With HSEsol, we obtain for the (110) ordered NiGa0.8Al0.2 surface (P4/mmm, no. 123) (6.1 Å thick film) a work function Φ of 4.88 eV.
Calculations on Ga replacing Cd (next to 1 S and 3 Te) in Cd3 S2 Te6 Zn5 (Cm, no. 8) (1/6 substitution) with PET-OMAD-S (machine-learned potential) yield a ΔE_sub of 0.20 eV.
With HSE03, we obtain for the (11-20) Cd4 Mg1 Se2 Te3 surface (R3m, no. 160) (8.9 Å thick film) an ionization potential of 5.95 eV.
Calculations on Hf1 O6 Zr5 (P-62m, no. 189) with SCAN yield a computed E_g of 0.00 eV.
Calculations on Bi replacing P (next to 6 Nb) in As3 Nb5 P5 Ta3 (P1, no. 1) (1/10 substitution) with HSE06 hybrid DFT (remark: doubtful: it includes the strain energy of another functional's geometry) yield a ΔE_sub of 3.92 eV.
Calculations on Sn replacing In in Al1 Ga4 In1 P6 (C2, no. 5) (1/4 substitution) with HSE06 hybrid DFT yield a computed largest energy gap near the Fermi level of 2.222 eV and a computed HOMO-LUMO gap of 0.000 eV.
With HSE06 hybrid DFT, we obtain for germanium(II) sulfide (GeS) (P6_3mc, no. 186) (remark: doubtful: it includes the strain energy of another functional's geometry) a formation energy per atom of -0.15 eV per atom. As measured, GeS (Pnma) has a formation enthalpy of -0.358 eV/atom (298 K).
With TM, we obtain for a (100) surface slab of Mg3 Si2 (approximately 8 Å thick, with In on the outermost Mg sites) a work function Φ of 3.85 eV.
Calculations on V substituting for Se in AgGaSe2O8 (C2/m) (1 in 8) with r2SCAN meta-GGA yield a M_tot per cell of 1 Bohr magnetons and a maximum local spin moment of 0.230 Bohr magnetons.
With DFT (PBEsol), we obtain for the (110) ordered AgTe0.5S0.5 surface (Cmc2_1, no. 36) (4.1 Å thick film) an ionization potential of 5.40 eV.
Calculations on Ir7 Ni1 Sn4 (C2/m, no. 12) with r2SCAN meta-GGA yield a mean nearest-neighbour (NN) distance of tin for a coordination number of 9 of 2.740 Å.
Calculations on a neutral Ni vacancy (11-fold site) in Fe1 Ni5 P1 (P4/mmm, no. 123) (28-atom supercell, elemental reference states) with DFT (PBEsol) yield a formation energy E_f of 1.60 eV.
With r2SCAN+rVV10, we obtain for Al3 Ga4 In1 N8 (P3m1, no. 156) a computed largest energy gap near the Fermi level of 1.438 eV and a computed HOMO-LUMO gap of 1.438 eV.
With PBEsol+SOC, we obtain for Gd replacing Cd in cadmium silicon diphosphide chalcopyrite (1/8 substitution) (remark: doubtful) a M_tot per cell of 7.271 Bohr magnetons, a maximum local spin moment of 6.713 Bohr magnetons and a largest magnitude of the atomic orbital moment μ_L of 0.248 Bohr magnetons.
Calculations on Fe4 Os3 Ru1 Sn4 Zr4 (P-43m, no. 215) with PET-OMat-S (machine-learned potential) yield a G_H of 92.41 GPa, a Young's modulus (Voigt–Reuss–Hill average) of 235.8 GPa, an elastic stiffness constant C11 of 292.3 GPa, an elastic stiffness constant C12 of 117.0 GPa, an elastic stiffness constant C44 of 95.72 GPa and a highest Gamma-point phonon wavenumber of the calculated cell of 255.3 cm-1.
With HSE06 hybrid DFT, we obtain for Pb replacing In (7-fold site) in Au5 In3 (Cmcm, no. 63) (1/12 substitution) a density of electronic states g(E) within roughly 0.4 eV on either side of the Fermi level of 0.268 states/eV per atom.
Calculations on the (11-20) facet of rubidium hexafluorobismuthate (RbBiF6) (R-3, no. 148) (15.7 Å thick film) with HISS yield an EA of 6.10 eV.
With HSE06 hybrid DFT, we obtain for a neutral Pt vacancy (site 2 of 3) in Pt5 Rh1 Y2 (Pbam, no. 55) (32-atom simulation cell) a density of electronic states g(E) within roughly 0.4 eV on either side of the Fermi level of 0.605 states/eV per atom.
With rMS-RPBEl, we obtain for Nb2 Se3 (P3m1, no. 156) a computed E_g of 0.00 eV. Measurements on Nb2 Se3 (P21/m) find a band gap of 0 eV (a metal, no gap).
With PET-OMat-S (machine-learned potential), we obtain for the (100) K3 Ni1 O2 surface (P4_2/mnm, no. 136) (12.0 Å thick film) a surface energy of 0.44 J/m2.
With DFT-LDA, we obtain for In substituting for Mg (site 3 of 3) in Mg3Cd2Zn3S8 (Pm) (1 in 6) (remark: doubtful: it includes the strain energy of another functional's geometry) a ΔE_sub of 2.92 eV.
Calculations on a neutral Ag antisite on the In site in Ag6 In1 Sb1 (Pmm2, no. 25) (32-atom supercell, elemental reference states) with PET-MAD-S 1.6 (machine-learned potential) yield a formation energy E_f of 0.27 eV.
Calculations on Cl substituting for Se (5-fold site) in Ba2Se3 (I41md) (1 in 18) with SOGGA (remark: doubtful: it includes the strain energy of another functional's geometry) yield a ΔE_sub of -1.42 eV.
With SG4, we obtain for Cd replacing Ca in Ca1 Mg1 Y2 (P4mm, no. 99) (1/8 substitution) a ΔE_sub of -0.32 eV.
Calculations on Li substituting for Ag in AgCu3 (R-3m) (12.5% Li) with r2SCAN+SOC yield a density of electronic states g(E) within roughly 0.4 eV on either side of the Fermi level of 0.264 states/eV per atom.
With DFT-LDA, we obtain for the (010) Ca1 N6 Zr5 surface (C2/m, no. 12) (4.9 Å thick film) a work function Φ of 3.03 eV.
With r2SCAN meta-GGA, we obtain for Zn replacing Co in Co1 Pt3 (I4/mmm, no. 139) (1/8 substitution) a ΔE_sub of -0.72 eV.
Calculations on Ga replacing Ge in alpha-cristobalite germanium oxide (1/8 substitution) with r2SCAN meta-GGA yield a M_tot per cell of 1 Bohr magnetons and a maximum local spin moment of 0.185 Bohr magnetons.
With HISS, we obtain for the (11-20) As3 Cd2 K1 Mg2 surface (R-3m, no. 166) (8.8 Å thick film) a computed lowest direct band-gap energy E_dir of 1.821 eV.
With rev-vdW-DF2, we obtain for Te replacing P (next to 6 Ru and 3 Ti) in P1 Ru1 Ti1 (P31m, no. 157) (1/9 substitution) a density of electronic states g(E) within roughly 0.4 eV on either side of the Fermi level of 0.671 states/eV per atom.
Calculations on a neutral Te vacancy in CdZn2S2Te (P3m1) (24-atom cell, from the pure elements) with r2SCAN meta-GGA yield a formation energy E_f of 3.26 eV.
With BEEF-vdW, we obtain for As1 Nb2 Ta1 (I-4, no. 82) (remark: doubtful: it includes the strain energy of another functional's geometry) a formation energy per atom of -0.37 eV per atom.